DFT results

According to PBE, ZrHfCN (R3m) has a cell parameter a of 3.269 Å and a c lattice constant of 16.04 Å.
At the PBEsol level, a Si_Al center in rhombohedral lanthanum aluminate (R-3c) (1 in 8) shows a cell parameter a of 5.323 Å, a c lattice constant of 13.04 Å, an average of the 6 shortest interatomic distances from the doping site of 1.804 Å and a lattice volume change on a per-atom basis of -1.131 %.
According to PBEsol, P substituting for N (next to 4 Mo and 2 W) in W2MoN3 (Amm2) (under +1% of biaxial strain in the (001) plane ({10-10} on the underlying hexagonal axes), 6.67% P) has a cell parameter a of 2.890 Å, a length of lattice vector b of 2.875 Å, a c lattice constant of 14.97 Å, an average of the 6 shortest interatomic distances from the doping site of 2.340 Å and a lattice volume change on a per-atom basis of 1.814 %.
According to PBEsol, an O_N center (site 2 of 2) in Hf2TiN3 (C2/m) (1 in 15) has a cell parameter a of 5.413 Å, a length of lattice vector b of 9.340 Å, a c lattice constant of 3.130 Å, an average of the 6 shortest interatomic distances from the doping site of 2.279 Å and a lattice volume change on a per-atom basis of 0.013 %.
At the r2SCAN level, a Ga_Ge center (next to 2 Ge and 2 Si) in CGe4Si7 (Cm) (12.5% Ga) shows a cell parameter a of 14.12 Å, a length of lattice vector b of 3.710 Å, a c lattice constant of 9.077 Å, an average of the 4 shortest interatomic distances from the doping site of 2.364 Å and a lattice volume change on a per-atom basis of -0.212 %.
According to PBE, tetragonal rutile vanadium dioxide has a cell parameter a of 4.582 Å and a c lattice constant of 2.839 Å. In experiments on it, a = 4.54 Å (rutile, X-ray diffraction).
At the PBE level, an In_Mn center in Cu3Au-type MnPt3 (1 in 8) shows a cell parameter a of 3.942 Å, an average of the 12 shortest interatomic distances from the doping site of 2.835 Å and a lattice volume change on a per-atom basis of 1.209 %.
At the PBEsol level, technetium (Fm-3m) shows a cell parameter a of 3.829 Å, a density of 11.58 g/cm^3, a mean NN distance of 2.708 Å and an average distance from Tc to its 12 nearest neighbors of 2.708 Å. In experiments on Tc (P63/mmc), the density is 11.49 g/cm³ (given as specific gravity).
According to PBE, a Ga_Ge center in ordered Si0.875Ge0.125 (Cm) (1 in 4) has a cell parameter a of 14.46 Å, a length of lattice vector b of 3.869 Å, a c lattice constant of 6.703 Å, an average of the 4 shortest interatomic distances from the doping site of 2.402 Å and a lattice volume change on a per-atom basis of 0.017 %.
At the PBE level, a Co_Cu center in Na3CuO2 (R-3c) (1 in 4) shows a cell parameter a of 6.833 Å, a c lattice constant of 13.64 Å, an average of the 2 shortest interatomic distances from the doping site of 1.756 Å and a lattice volume change on a per-atom basis of 0.889 %.
At the PBEsol level, a C_Sb center (site 5 of 6) in ordered Ga0.5Al0.5Sb (P3m1) (1 in 18) shows a cell parameter a of 4.248 Å, a c lattice constant of 21.22 Å, an average of the 4 shortest interatomic distances from the doping site of 2.046 Å and a lattice volume change on a per-atom basis of -4.520 %.
According to PBE, a Si_Al center in ordered Ga0.75Al0.25P0.25As0.75 (P1) (1 in 4) has a cell parameter a of 4.016 Å, a length of lattice vector b of 6.978 Å, a c lattice constant of 6.975 Å, an average of the 4 shortest interatomic distances from the doping site of 2.386 Å and a lattice volume change on a per-atom basis of 0.464 %.
According to PBE, ordered Cd0.25Zn0.75O (R3m) has a cell parameter a of 3.334 Å and a c lattice constant of 33.33 Å.
According to PBE, ZrW2 (I4_1/amd) (under -2.4% of biaxial strain in the (001) plane) has a cell parameter a of 5.283 Å and a c lattice constant of 7.856 Å.
According to r2SCAN, sulvanite-type copper tantalum sulfide has a cell parameter a of 5.495 Å. In the lab, it shows a = 5.519 Å (powder, X-ray diffraction).
At the PBEsol level, a Ge_Si center (12-fold site) in C49 titanium disilicide (12.5% Ge) shows a cell parameter a of 3.530 Å, a length of lattice vector b of 13.47 Å, a c lattice constant of 3.569 Å, an average of the 12 shortest interatomic distances from the doping site of 2.776 Å and a lattice volume change on a per-atom basis of 1.559 %.
According to PBE, ordered Sc0.5In0.5N (P-3m1) has a cell parameter a of 3.268 Å and a c lattice constant of 15.93 Å.
At the PBE level, calcium nitride fluoride (R-3m) shows a cell parameter a of 3.539 Å and a c lattice constant of 17.44 Å.
At the PBE level, VWN2 (P-6m2) shows a cell parameter a of 2.833 Å and a c lattice constant of 5.508 Å.
At the PBE level, a Ge_Al center (site 5 of 5) in In2Al5P7 (Cm) (1 in 15) shows a cell parameter a of 6.909 Å, a length of lattice vector b of 3.989 Å, a c lattice constant of 22.91 Å, an average of the 4 shortest interatomic distances from the doping site of 2.474 Å and a lattice volume change on a per-atom basis of 0.440 %.
According to LDA, Be2Cd2HgTe5 (R3m) has a cell parameter a of 4.283 Å, a c lattice constant of 53.50 Å, a density of 6.340 g/cm^3, a mean NN distance of 2.578 Å and a min. internuclear distance of 2.386 Å.
According to PBE+D3(BJ), Pb substituting for Ga in GaSbTe3 (R3m) (14.3% Pb) has a cell parameter a of 4.154 Å, a c lattice constant of 29.02 Å, an average of the 6 shortest interatomic distances from the doping site of 3.105 Å and a lattice volume change on a per-atom basis of 1.939 %.
At the PBE level, a Zn_Ni center in NiCuAl (P3m1) (1 in 9) shows a cell parameter a of 2.690 Å, a c lattice constant of 6.092 Å, an average of the 12 shortest interatomic distances from the doping site of 2.640 Å and a lattice volume change on a per-atom basis of 1.177 %.
At the PBEsol level, TiTaSi4 (F222) shows a cell parameter a of 4.777 Å, a length of lattice vector b of 8.249 Å, a c lattice constant of 8.567 Å, a density of 6.713 g/cm^3, a mean NN distance of 2.531 Å and a min. internuclear distance of 2.514 Å.
According to PBEsol, Bi substituting for S (site 4 of 6) in Be2Zn6S6TeSe (Pm) (1 in 12) has a cell parameter a of 6.634 Å, a length of lattice vector b of 3.782 Å, a c lattice constant of 12.88 Å, an average of the 4 shortest interatomic distances from the doping site of 2.569 Å and a lattice volume change on a per-atom basis of 2.833 %.
According to r2SCAN, a Nb_W center in ordered Hf0.5Ti0.5W2 (F-43m) (6.25% Nb) has a cell parameter a of 7.531 Å, an average of the 6 shortest interatomic distances from the doping site of 2.682 Å and a lattice volume change on a per-atom basis of 0.449 %.
At the r2SCAN level, a Ge_As center (next to 1 Al, 1 As and 2 Ga) in ordered Ga0.5Al0.5As (P2/m) (1 in 16) shows a cell parameter a of 6.966 Å, a length of lattice vector b of 4.026 Å, a c lattice constant of 7.099 Å, an average of the 4 shortest interatomic distances from the doping site of 2.455 Å and a lattice volume change on a per-atom basis of 0.018 %.
At the r2SCAN+D3(BJ) level, Bi3Se4 (R-3m) shows a cell parameter a of 4.318 Å and a c lattice constant of 37.85 Å. When it is measured, a = 4.23, c = 40.5 Å (rhombohedral, related to tetradymite, hexagonal axes, electron diffraction).
At the PBE level, In substituting for Ge (next to 1 Ge, 4 Mo, 1 Nb and 4 Si) in NbMoGe2Si2 (Pm) (12.5% In) shows a cell parameter a of 6.389 Å, a length of lattice vector b of 3.430 Å, a c lattice constant of 8.797 Å, an average of the 10 shortest interatomic distances from the doping site of 2.861 Å and a lattice volume change on a per-atom basis of 1.976 %.
At the PBEsol level, Zn substituting for Ga in Ga2AlP2As (I-4m2) (1 in 10) shows a cell parameter a of 3.900 Å, a c lattice constant of 16.56 Å, an average of the 4 shortest interatomic distances from the doping site of 2.384 Å and a lattice volume change on a per-atom basis of -0.249 %.
At the PBEsol level, a Br_Se center in ordered Mg0.5Cd0.5S0.5Se0.5 (R3m) (14.3% Br) shows a cell parameter a of 4.195 Å, a c lattice constant of 20.34 Å, an average of the 4 shortest interatomic distances from the doping site of 2.804 Å and a lattice volume change on a per-atom basis of 2.277 %.
At the PBE level, ordered In0.5Ga0.5P0.5Sb0.5 (Pmm2) (under -1.6% of biaxial strain in the (001) plane (on the ordered crystal's own axes)) shows a cell parameter a of 4.187 Å, a length of lattice vector b of 4.251 Å and a c lattice constant of 6.208 Å.